Simulation summary

r2SCAN gives MgHg₅SeTe₅ (space group P3m1) (-1.5% [11̄00] uniaxial strain) (remark: doubtful: the k-mesh, or the interpolation on it, may be too coarse) an optical reflectivity at a wavelength of 589 nm of 36.96 %, an index of refraction n for 589 nm light of 3.431 and an extinction coefficient k at 589 nm of 1.462.
r2SCAN gives TaIr (space group Pm-3m) an optical reflectivity at a wavelength of 589 nm of 63.00 %, an index of refraction n for 589 nm light of 0.946, an extinction coefficient k at 589 nm of 2.538, an index of refraction n for 193 nm light of 2.021 and an extinction coefficient k at 193 nm of 3.125.
optB88-vdW gives AuCu2GaS4 (space group I-42m) an optical reflectivity at a wavelength of 589 nm of 4.313 %, an index of refraction n for 589 nm light of 1.457, an extinction coefficient k at 589 nm of 0.232, an index of refraction n for 193 nm light of 2.126 and an extinction coefficient k at 193 nm of 1.453.
Experimentally, BiOBr (layered BiOBr, P4/nmm) has a refractive index of 2.2 (nanostructure, at 1550 nm, in the basal plane, spectral ellipsometry). G0W0+BSE predicts that tetragonal BiOBr (space group P4/nmm) has an optical reflectivity at a wavelength of 589 nm of 20.57 % and an index of refraction n for 589 nm light of 2.660.
r2SCAN predicts that the yttrium nickel oxide YNi₂O₆ (space group P3̄1m) has an optical reflectivity at a wavelength of 589 nm of 33.87 %, an index of refraction n for 589 nm light of 3.414, an extinction coefficient k at 589 nm of 1.080, an index of refraction n for 193 nm light of 1.263 and an extinction coefficient k at 193 nm of 0.880.
As measured, Ag2O (Pn-3m) has a refractive index of 2.7. PBEsol gives Ag2O (space group Pnma) an optical reflectivity at a wavelength of 589 nm of 34.69 %, an index of refraction n for 589 nm light of 2.891, an extinction coefficient k at 589 nm of 1.601, an index of refraction n for 193 nm light of 1.412 and an extinction coefficient k at 193 nm of 1.305.
r2SCAN gives ZnCu3O4 (space group Pm-3n) an optical reflectivity at a wavelength of 589 nm of 22.30 %, an index of refraction n for 589 nm light of 1.992, an extinction coefficient k at 589 nm of 1.141, an index of refraction n for 193 nm light of 1.463 and an extinction coefficient k at 193 nm of 1.334.
PBEsol predicts that Hf2Ni3Si4 (space group P-3m1) has an optical reflectivity at a wavelength of 589 nm of 51.81 %, an index of refraction n for 589 nm light of 4.118, an extinction coefficient k at 589 nm of 2.826, an index of refraction n for 193 nm light of 1.468 and an extinction coefficient k at 193 nm of 2.690.
GAM gives VPt (space group Pm-3m) (on the lattice of TiPt) an optical reflectivity at a wavelength of 589 nm of 53.86 %, an index of refraction n for 589 nm light of 1.664, an extinction coefficient k at 589 nm of 2.707, an index of refraction n for 193 nm light of 1.355 and an extinction coefficient k at 193 nm of 2.077.
r2SCAN predicts that Rh₃Tl₄ intermetallic (space group R3̄m) has an optical reflectivity at a wavelength of 589 nm of 50.33 %, an index of refraction n for 589 nm light of 2.956, an extinction coefficient k at 589 nm of 2.855, an index of refraction n for 193 nm light of 1.138 and an extinction coefficient k at 193 nm of 1.989.
r2SCAN gives NbTi₂Si₃C₆ (space group P3m1) an optical reflectivity at a wavelength of 589 nm of 36.71 %, an index of refraction n for 589 nm light of 3.871, an extinction coefficient k at 589 nm of 0.859, an index of refraction n for 193 nm light of 1.731 and an extinction coefficient k at 193 nm of 1.769.
In experiments on NiSi (Pnma), the refractive index is 5.343 (at 12398 nm, polycrystalline film). LDA gives NiSi (space group Pmmn) (+1.12% shear strain between [001] and [010]) an optical reflectivity at a wavelength of 589 nm of 53.38 %, an index of refraction n for 589 nm light of 3.451, an extinction coefficient k at 589 nm of 3.131, an index of refraction n for 193 nm light of 1.762 and an extinction coefficient k at 193 nm of 2.740.
PBEsol gives the titanium cobalt nickel silicide TiCo₂NiSi₅ (space group P3m1) (+1.6% [112̄0] uniaxial strain, lateral dimensions fixed) an optical reflectivity at a wavelength of 589 nm of 49.68 %, an index of refraction n for 589 nm light of 4.181, an extinction coefficient k at 589 nm of 2.529, an index of refraction n for 193 nm light of 1.624 and an extinction coefficient k at 193 nm of 2.728.
OFR2 predicts that Pb2FeTaO6 (space group P4/mmm) (-1.2% biaxial strain in the (110) plane) (remark: not the ground state) has an optical reflectivity at a wavelength of 589 nm of 24.11 %, an index of refraction n for 589 nm light of 2.914, an extinction coefficient k at 589 nm of 0.196, an index of refraction n for 193 nm light of 1.979 and an extinction coefficient k at 193 nm of 1.893.
HSE06 predicts that Cs₅AuO₂Se (space group P4/mmm) has an optical reflectivity at a wavelength of 589 nm of 9.966 %, an index of refraction n for 589 nm light of 1.923, an extinction coefficient k at 589 nm of 0.000, an index of refraction n for 193 nm light of 1.540 and an extinction coefficient k at 193 nm of 0.540.
r2SCAN+rVV10 gives WMoPd₄ intermetallic (space group P4/mmm) an optical reflectivity at a wavelength of 589 nm of 62.53 %, an index of refraction n for 589 nm light of 2.393, an extinction coefficient k at 589 nm of 3.746, an index of refraction n for 193 nm light of 1.079 and an extinction coefficient k at 193 nm of 2.421.
PBEsol gives antiperovskite Sc3InN (space group Pm-3m) (+1.5% uniaxial strain along [001]) an optical reflectivity at a wavelength of 589 nm of 52.75 %, an index of refraction n for 589 nm light of 4.201, an index of refraction n for 193 nm light of 1.167 and an extinction coefficient k at 193 nm of 1.980.
HSE06+BSE gives Zn₂LuSbO₆ (space group C2/m) an optical reflectivity at a wavelength of 589 nm of 12.73 % and an index of refraction n for 589 nm light of 2.110.
PBEsol predicts that MgPd₃Cu₂ intermetallic (space group P3̄m1) (+3% (101̄0) biaxial strain) has an optical reflectivity at a wavelength of 589 nm of 60.83 %, an index of refraction n for 589 nm light of 2.310, an extinction coefficient k at 589 nm of 3.554, an index of refraction n for 193 nm light of 1.089 and an extinction coefficient k at 193 nm of 1.369.
r2SCAN predicts that the magnesium iridium oxide Mg₃IrO₆ (space group R3̄) (-2% (0001) biaxial strain) has an optical reflectivity at a wavelength of 589 nm of 30.08 %, an index of refraction n for 589 nm light of 1.726, an extinction coefficient k at 589 nm of 1.563, an index of refraction n for 193 nm light of 2.229 and an extinction coefficient k at 193 nm of 1.315.
LDA predicts that CdLaPd₂ intermetallic (space group R3̄m) has an optical reflectivity at a wavelength of 589 nm of 43.49 %, an index of refraction n for 589 nm light of 2.219, an extinction coefficient k at 589 nm of 2.312, an index of refraction n for 193 nm light of 1.003 and an extinction coefficient k at 193 nm of 1.742.
r2SCAN gives B4N2AsSb (space group P-4m2) (remark: doubtful) an optical reflectivity at a wavelength of 589 nm of 23.46 % and an index of refraction n for 589 nm light of 2.856.
LDA gives Sc₂Cu intermetallic (space group I4/mmm) an optical reflectivity at a wavelength of 589 nm of 51.85 %, an index of refraction n for 589 nm light of 1.836, an extinction coefficient k at 589 nm of 2.685, an index of refraction n for 193 nm light of 1.796 and an extinction coefficient k at 193 nm of 1.980.
SOGGA11 predicts that Zr2AuIn3 (space group R-3m) (on the lattice of Zr2AuAl3) has an optical reflectivity at a wavelength of 589 nm of 46.89 %, an index of refraction n for 589 nm light of 3.033, an extinction coefficient k at 589 nm of 2.565, an index of refraction n for 193 nm light of 1.352 and an extinction coefficient k at 193 nm of 2.725.
r2SCAN predicts that Au3Al (space group I4/mmm) (on the lattice of Pd3Al) has an optical reflectivity at a wavelength of 589 nm of 68.04 %, an index of refraction n for 589 nm light of 1.227, an extinction coefficient k at 589 nm of 3.225, an index of refraction n for 193 nm light of 1.582 and an extinction coefficient k at 193 nm of 1.386.
rev-vdW-DF2 gives CdAl₂GeO₆ (space group P3̄m1) (with the lattice vectors of ZnAl₂GeO₆) an optical reflectivity at a wavelength of 589 nm of 10.51 %, an index of refraction n for 589 nm light of 1.958, an extinction coefficient k at 589 nm of 0.047, an index of refraction n for 193 nm light of 2.192 and an extinction coefficient k at 193 nm of 0.518.
PBEsol gives the silver copper phosphide AgCu₅P (space group P4/mmm) an optical reflectivity at a wavelength of 589 nm of 64.19 %, an index of refraction n for 589 nm light of 1.920, an extinction coefficient k at 589 nm of 3.594, an index of refraction n for 193 nm light of 1.238 and an extinction coefficient k at 193 nm of 1.650.
PBEsol gives V₅Ir intermetallic (space group Cmmm) (P = 8 GPa) an optical reflectivity at a wavelength of 589 nm of 62.66 % and an index of refraction n for 193 nm light of 1.040.
PBEsol predicts that TiCu₆Al intermetallic (space group Pmm2) has an optical reflectivity at a wavelength of 589 nm of 54.63 %, an index of refraction n for 589 nm light of 3.569, an extinction coefficient k at 589 nm of 3.254, an index of refraction n for 193 nm light of 1.173 and an extinction coefficient k at 193 nm of 2.093.
PBEsol gives Pd₂In₃ intermetallic (space group P3̄m1) (+2.4% (0001) biaxial strain) an optical reflectivity at a wavelength of 589 nm of 60.19 %, an index of refraction n for 589 nm light of 2.903, an extinction coefficient k at 589 nm of 3.733, an index of refraction n for 193 nm light of 1.143 and an extinction coefficient k at 193 nm of 1.984.
LAK predicts that Mn5Si3-type Ti₅Si₃ has an optical reflectivity at a wavelength of 589 nm of 57.42 %, an index of refraction n for 589 nm light of 3.208, an extinction coefficient k at 589 nm of 3.525, an index of refraction n for 193 nm light of 2.156 and an extinction coefficient k at 193 nm of 2.148.
r2SCAN gives Mg₃Lu₄Ga intermetallic (space group P4/mmm) an optical reflectivity at a wavelength of 589 nm of 59.42 %, an index of refraction n for 589 nm light of 2.229, an extinction coefficient k at 589 nm of 3.398, an index of refraction n for 193 nm light of 1.360 and an extinction coefficient k at 193 nm of 1.879.